Computed values

Crystal	Symmetry	System	experimental value	Functional	Remark	Result
Pb5SnS2Te4	Pm	-	-	optB88-vdW	-	computed min. direct gap 0.544 eV
alpha-SnS	Pnma	-	smallest direct gap = 1.3 eV (alpha-SnS, orthorhombic Pnma, single crystal, 300 K, spectroscopic ellipsometry)	DFT-PBEsol	doubtful: it relaxed to a cell whose proportions differ from the given one's by over 8%	computed min. direct gap 0.684 eV
ilmenite cadmium metastannate	R-3	-	band gap = 3.07 eV (ilmenite)	RS-DDH	-	computed min. direct gap 3.412 eV
B-tantala	-	under 6 GPa	Ta2O5 (Amm2) at ambient pressure: band gap = 4.0 eV (powder, diffuse reflectance)	DFT-PBEsol	-	computed min. direct gap 3.483 eV
FrK2F3	P-3m1	uniaxial strain ε = +2.4% along [0001]	-	DFT (r2SCAN)	-	computed min. direct gap 6.037 eV
Ca2AsI	R-3m	keeping the Ca2PI lattice	-	DFT-PBEsol	-	computed min. direct gap 1.533 eV
K2CaCdSb2	P-4m2	ε = +2.4% along [100], all other strain components zero	-	DD-r2SCANH	-	computed min. direct gap 1.560 eV
TiSi3O8	P2/m	-	-	hybrid DFT (HSE06)	-	computed min. direct gap 2.808 eV
SiS2	P3221	-	-	DFT-PBEsol	-	computed min. direct gap 2.437 eV
Cu2HgSiSe4	I-42m	-	-	HISS+SOC	-	computed min. direct gap 1.461 eV; hole effective mass (harmonic mean over directions) 0.289 m₀
Mg2Cd4S3Se3	P3m1	under 3 GPa	-	DFT-PBEsol	-	computed min. direct gap 1.119 eV
FrLuS2	P6_3/mmc	-	-	hybrid DFT (HSE06)	-	computed min. direct gap 3.248 eV
ordered In0.5Ga0.5P0.75As0.25	P3m1	-	-	HSE03	-	computed min. direct gap 1.030 eV
LaAl2LuO6	P3m1	-	-	hybrid DFT (HSE06)	-	computed min. direct gap 4.369 eV
In5P4Sb	I-4m2	-1% biaxial strain in the (001) plane	-	DFT (r2SCAN)	-	computed min. direct gap 0.423 eV
SiC	P3m1	-	SiC (3C, F-43m): smallest direct gap = 6.0 eV (298 K)	HISS	-	computed min. direct gap 4.482 eV
Li2CdI4	Cmmm	-	-	DFT (r2SCAN)	-	computed min. direct gap 2.702 eV
GaAl2P3	Imm2	(001)-plane biaxial strain: +3%, cell clamped out of plane	-	hybrid DFT (HSE06)	-	computed min. direct gap 2.716 eV
BaYF5	P4/mmm	-	-	HISS	-	computed min. direct gap 9.820 eV
PbAs2O6	P-31m	-	-	DFT-PBEsol	-	computed min. direct gap 2.595 eV
K2SnH6	P-3m1	-	-	DFT (r2SCAN)	-	computed min. direct gap 1.683 eV
Cd4BeS4Se	R3m	-	-	r2SCAN0+SOC	-	computed min. direct gap 2.710 eV
Ca2CdH6	Fm-3m	-	-	GW (G0W0 from r2SCAN)	-	computed min. direct gap 2.096 eV
cesium hexafluoroiodate(V)	R-3m	-	-	HISS+SOC	-	computed min. direct gap 5.285 eV
BeZnCd4Te6	Cm	-	-	DFT (LDA)	-	computed min. direct gap 0.892 eV
BaSb2As2O11	R-3m	-	-	hybrid DFT (HSE06)	doubtful: two programs disagree under PBEsol	computed min. direct gap 3.043 eV
Na2CuAg3Cl6	C2	(100)-plane biaxial strain: -3.6%, cell clamped out of plane	-	hybrid DFT (HSE06)	-	computed min. direct gap 2.700 eV
fluorite cadmium fluoride	Fm-3m	uniaxial strain ε = -2.25% along [111]	unstrained CdF2 (Fm-3m): smallest direct gap = 8.7 eV	DD-r2SCANH	-	computed min. direct gap 7.941 eV
In2AlP2As	P3m1	-4.5% biaxial strain in the (0001) plane	-	DFT (r2SCAN)	-	computed min. direct gap 1.389 eV
BaMgAsH	P3m1	-	-	GLLB-SC	-	computed min. direct gap 3.877 eV
rhombohedral aluminum carbide	-	(10-10) in-plane biaxial strain of -3%	-	hybrid DFT (HSE06)	-	computed min. direct gap 2.712 eV
Al4N3P	Pm	-1.5% biaxial strain in the (001) plane	-	DFT-PBEsol	-	computed min. direct gap 0.381 eV